Computed values

BiNa2K [Fm-3m, #225]; PBEsol+D3(BJ); shear modulus (Hill average): 16.51 GPa; Young's modulus (Hill average): 39.28 GPa; elastic constant C11: 35.01 GPa; elastic constant C12: 14.12 GPa; elastic constant C44: 22.44 GPa
Al2SiTe [I-42d]; r2SCAN meta-GGA; formation energy: -0.20 eV/atom
AlB2As3 [Imm2, #44]; PET-OMAD-S (machine-learned potential); mean lattice thermal conductivity at 300 K: 103.0 W/(m K); mean lattice thermal conductivity at 300 K with a single isotope of each element: 104.2 W/(m K)
Cd2Zn3S2Te3 [R3m], +2.4% biaxial strain in the (0001) plane, other dimensions held; N12; energy relative to the unstrained cell: 9.085 meV/atom; mean in-plane stress, positive in tension: 2.461 GPa
CrVMoTaC2 [P4mm, #99]; optB88-vdW; volume: 11.6 Å³/atom
rhombohedral WS2, under 6 GPa pressure; rev-vdW-DF2; lattice constant a: 3.133 Å; lattice constant c: 17.40 Å; density: 8.352 g/cm³; mean distance to the nearest neighbour: 2.400 Å; shortest distance from W to its first shell of neighbours: 2.399 Å; longest distance from W to its first shell of neighbours: 2.401 Å; vs expt.: WS2 (3R, R3m) at ambient pressure: a = 3.162, c = 18.35 Å, density = 7.73 g/cm³
CaGe3S4 [Pm, #6], +2.4% isotropic strain within the (010) plane; DFT-LDA (remark: doubtful: the cells may differ in a second way, such as a distortion that only some of them made, so their differences needn't come from the stated change); volume: 20.2 Å³/atom
TlBr2I [P63/mmc]; HSE06 hybrid DFT; calculated band gap: 2.76 eV
In3NaP2Se2 [P-4m2, #115]; OFR2; formation energy: -0.59 eV/atom
Sr2Ca2SiGeO8 [C2]; GGA-PBEsol; mean electron effective mass: 0.42 m_e
Al5Ni4Ta [P4/mmm, #123]; r2SCAN meta-GGA; resistivity from phonons at 300 K (in the basal plane): 11.22 μΩ cm; resistivity from phonons at 300 K (along c): 16.73 μΩ cm; electron-phonon coupling constant λ: 0.246; electrons' mean free path at 300 K: 11.85 nm
ZnCd3Se2Te2 [R3m, #160]; DFT-LDA (remark: without LO-TO splitting); highest zone-center phonon frequency: 201 cm-1
MnZnGa [P4/nmm]; HISS; calculated band gap: 0.00 eV
GaMnGe [P4/nmm, #129]; HSE06 hybrid DFT; lowest optical phonon at the zone centre (negative if imaginary): 81.55 cm⁻¹
AlIn2PAs2 [Cm, #8]; HSEsol; calculated band gap: 1.33 eV
Ag2ZnAsS4 [I-42m]; PET-OMAD-S (machine-learned potential); shear modulus (Hill average): 6.81 GPa; Young's modulus (Hill average): 19.74 GPa; elastic constant C11: 75.20 GPa; elastic constant C12: 58.20 GPa; elastic constant C13: 60.66 GPa; elastic constant C33: 87.51 GPa
Al5As2Sb3 [R3m]; PET-OMat-S (machine-learned potential); formation energy: -0.24 eV/atom
Mg2SrAs2 [P-3m1, #164]; PBEsol on HSE06 bands+SOC; electron mobility at 300 K (mean over directions): 81.09 cm²/(V s); electron mobility at 300 K (in the basal plane): 107.9 cm²/(V s); electron mobility at 300 K (along c): 27.49 cm²/(V s); hole mobility at 300 K (mean over directions): 73.05 cm²/(V s); hole mobility at 300 K (in the basal plane): 76.83 cm²/(V s); hole mobility at 300 K (along c): 65.48 cm²/(V s)
AlMn3Cr2 [P4/mmm, #123]; MS-B86bl; volume: 11.2 Å³/atom
TiTaB4 [Pmmm, #47], superlattice with 1/1 periodicity; r2SCAN meta-GGA; mean distance from Ta to its 12 nearest neighbours: 2.412 Å
Al3P2Bi [P-4m2, #115]; PET-MAD-S 1.6 (machine-learned potential); lowest optical phonon at the zone centre (negative if imaginary): 39.50 cm⁻¹; mean lattice thermal conductivity at 300 K: 16.79 W/(m K); lattice thermal conductivity across the c axis at 300 K: 21.91 W/(m K); lattice thermal conductivity along the c axis at 300 K: 6.541 W/(m K); mean lattice thermal conductivity at 300 K with a single isotope of each element: 16.79 W/(m K)
B2NP [P3m1, #156], under 4 GPa pressure; revM11; calculated smallest direct gap: 6.698 eV
AuAgRhSc [Pmmm, #47]; GGA-PBEsol; longitudinal speed of sound in a polycrystal: 4.643 km/s; transverse speed of sound in a polycrystal: 2.425 km/s; elastic Debye temperature: 319.7 K
AlInTi4C2 [P-6m2, #187]; AM05 (remark: doubtful: it includes the strain energy of another functional's geometry); formation energy: -0.75 eV/atom
ordered MgS0.5Se0.5 [R-3m, #166]; r2SCAN meta-GGA; volume: 19.0 Å³/atom
AlGaNAs [R3m, #160], shear strain of +3.6% between the [0001] and [11-20] directions; r2SCAN meta-GGA (remark: doubtful); electron-phonon coupling constant λ: 0.242; electrons' mean free path at 300 K: 12.20 nm
Fr2PIBr4 [I4mm, #107]; r2SCAN+D3(BJ)-ATM; hole mass (harmonic mean over directions): 2.359 m_e; energy of mixing from Fr2PBr5 and Fr2PI5 in the I4mm structure: 6.592 meV/atom
M-YTaO4 [C2/c]; r2SCAN meta-GGA; volume: 12.3 Å³/atom; vs expt.: YTaO4 (P2/c): volume = 12.22 Å³/atom (diffraction)
AlZn2 [Cmmm, #65]; vdW-DF-cx; density of states within about 0.2 eV of the Fermi level: 0.294 states/eV per atom
ZnAuLa [P-6m2, #187]; HSE06 hybrid DFT; density of states within about 0.2 eV of the Fermi level: 0.506 states/eV per atom; mean Fermi velocity: 5.600 10⁵ m/s
Ga4Mo2Ti5Hf [C2/m, #12]; SevenNet-0 (machine-learned potential); shear modulus (Hill average): 15.44 GPa; Young's modulus (Hill average): 44.65 GPa; highest zone-centre vibration of the computed cell: 219.2 cm⁻¹; energy of mixing from Ti3MoGa2 and Hf3MoGa2 in the Cmmm structure: 25.36 meV/atom; Poisson's ratio (Hill average): 0.446; longitudinal speed of sound in a polycrystal: 4.596 km/s
wolframite-type MoNiO4, +1% isotropic strain within the (010) plane; HSE06 hybrid DFT (remark: not the ground state); volume: 10.7 Å³/atom